{"compound": "ZrMoCSi", "space_group": "R3m, no. 160", "method": "DFT-r2SCAN", "formation enthalpy [eV per atom]": -0.42}
{"compound": "alpha-trisilicon tetranitride", "method": "DFT-PBE", "remark": "doubtful: it includes the strain energy of another functional's geometry", "formation enthalpy [eV per atom]": -1.09, "measured": "formation enthalpy -828.7 kJ/mol, or -1.227 eV/atom (powder, 298.15 K, fluorine combustion calorimetry)"}
{"compound": "Pb₂Zn₂SeSTe₂", "space_group": "P3m1, no. 156", "method": "DFT-PBEsol", "formation enthalpy [eV per atom]": -0.34}
{"compound": "GaAlPSb", "space_group": "R3m, no. 160", "method": "DFT-PBE", "formation enthalpy [eV per atom]": -0.26}
{"compound": "GeBi₂Sb₂S₇", "space_group": "P3m1, no. 156", "method": "rev-vdW-DF2", "formation enthalpy [eV per atom]": -0.40}
{"compound": "Ga₂PSb", "space_group": "P-4m2, no. 115", "method": "SevenNet-0 (machine-learned potential)", "formation enthalpy [eV per atom]": -0.23}
{"compound": "Ta₂WCo₉", "space_group": "P-3m1, no. 164", "method": "PW91", "remark": "doubtful: it includes the strain energy of another functional's geometry", "formation enthalpy [eV per atom]": -0.16}
{"compound": "FeCo", "space_group": "R-3m, no. 166", "method": "revTPSS", "remark": "doubtful: it includes the strain energy of another functional's geometry", "formation enthalpy [eV per atom]": 0.07}
{"compound": "Sn₂SSe₃", "space_group": "P-3m1, no. 164", "system": "P-3m1 chemical order, 12% hetero-pairs", "method": "PBE+D3(BJ)", "formation enthalpy [eV per atom]": -0.41}
{"compound": "MgCdZn₂O₄", "space_group": "P3m1, no. 156", "system": "P3m1 chemical order, 30% hetero-pairs", "method": "DFT-r2SCAN", "remark": "doubtful: it includes the strain energy of another functional's geometry", "formation enthalpy [eV per atom]": -1.81}
{"compound": "IrBC", "space_group": "P6₃mc, no. 186", "method": "optB86b-vdW", "remark": "doubtful: it includes the strain energy of another functional's geometry", "formation enthalpy [eV per atom]": 0.38}
{"compound": "SnSi₁₁", "space_group": "C2, no. 5", "method": "r²SCAN+rVV10", "formation enthalpy [eV per atom]": 0.04}
{"compound": "Li₂FBr", "space_group": "Pmmn, no. 59", "method": "DFT-PBE", "formation enthalpy [eV per atom]": -2.13}
{"compound": "TaZrSi₂", "space_group": "Pmc2₁, no. 26", "method": "MACE-MPA-0 (machine-learned potential)", "formation enthalpy [eV per atom]": -0.67}
{"compound": "PtCoSi", "space_group": "P3m1, no. 156", "method": "DFT-PBE", "formation enthalpy [eV per atom]": -0.44}
{"compound": "In2GaSb3", "space_group": "I-4m2", "method": "DFT (LDA)", "formation enthalpy [eV per atom]": -0.08}
{"compound": "PbAl₂ZrO₆", "space_group": "P4/mmm, no. 123", "method": "DFT-PBE", "remark": "doubtful: it includes the strain energy of another functional's geometry", "formation enthalpy [eV per atom]": -2.51}
{"compound": "Cd₂Ge₂N₃Br₃", "space_group": "R3, no. 146", "method": "SevenNet-0 (machine-learned potential)", "formation enthalpy [eV per atom]": -0.05}
{"compound": "CdSiS₃", "system": "2D form", "method": "rev-vdW-DF2", "formation enthalpy [eV per atom]": -0.33}
{"compound": "Ga₅P₂As₂Sb", "space_group": "I-4m2, no. 119", "method": "PET-OMAD-S+D3(BJ) (machine-learned potential)", "formation enthalpy [eV per atom]": -0.25}
{"compound": "MnPtGe", "space_group": "P63/mmc", "method": "AM05", "remark": "doubtful: it includes the strain energy of another functional's geometry", "formation enthalpy [eV per atom]": -0.23}
{"compound": "Sc₂AlP₃", "space_group": "P-6m2, no. 187", "method": "DFT-PBE", "formation enthalpy [eV per atom]": -0.99}
{"compound": "Zr₃Si₃N₈", "space_group": "R3, no. 146", "method": "r²SCAN+rVV10", "remark": "doubtful: it includes the strain energy of another functional's geometry", "formation enthalpy [eV per atom]": -1.39}
{"compound": "Hf₂ZrVO₈", "space_group": "C2/m, no. 12", "method": "DFT-PBEsol", "formation enthalpy [eV per atom]": -3.18}